{"compound": "hexagonal MgO2Ti", "space_group": "P6_3/mmc", "method": "a learned potential, at 300 K with vibrations, on a structure that the potential relaxed and DFT didn't", "mean atomic volume at room temperature from a machine-learned force field with lattice vibrations [Å^3/atom]": 9.39}
{"compound": "orthorhombic Si3Tc2Zn", "space_group": "Amm2", "method": "a learned potential, at 300 K with vibrations, on a structure that the potential relaxed and DFT didn't", "mean atomic volume at room temperature from a machine-learned force field with lattice vibrations [Å^3/atom]": 13.04}
{"compound": "Al6TaV3O16", "space_group": "P-1", "method": "a learned potential, at 300 K with vibrations, on a structure that the potential relaxed and DFT didn't", "mean atomic volume at room temperature from a machine-learned force field with lattice vibrations [Å^3/atom]": 9.37}
{"compound": "orthorhombic AlO3Y", "space_group": "Pnma", "method": "a learned potential, at 300 K with vibrations, on a structure that the potential relaxed and DFT didn't", "mean atomic volume at room temperature from a machine-learned force field with lattice vibrations [Å^3/atom]": 10.18, "measured": "AlO3Y (P63/mmc): volume 12.34 Å³/atom (diffraction)"}
{"compound": "orthorhombic Ge5O16Si3", "space_group": "Cmmm", "method": "a learned potential, at 300 K with vibrations, on a structure that the potential relaxed and DFT didn't", "mean atomic volume at room temperature from a machine-learned force field with lattice vibrations [Å^3/atom]": 8.64}
{"compound": "hexagonal MoP2Tc", "space_group": "P-6m2", "method": "a learned potential, at 300 K with vibrations, on a structure that the potential relaxed and DFT didn't", "mean atomic volume at room temperature from a machine-learned force field with lattice vibrations [Å^3/atom]": 14.09}
{"compound": "rhombohedral CuN3Zr2", "space_group": "R-3m", "method": "a learned potential, at 300 K with vibrations, on a structure that the potential relaxed and DFT didn't", "mean atomic volume at room temperature from a machine-learned force field with lattice vibrations [Å^3/atom]": 13.21}
{"compound": "Ti4ON4", "space_group": "I4/m", "method": "a learned potential, at 300 K with vibrations, on a structure that the potential relaxed and DFT didn't", "mean atomic volume at room temperature from a machine-learned force field with lattice vibrations [Å^3/atom]": 10.05}